How well do first-principles methods describe CeCrB4 (Pbam)?

Band gap: calculated: r2SCAN 0.00 eV | measured: 0 eV (metallic, no gap)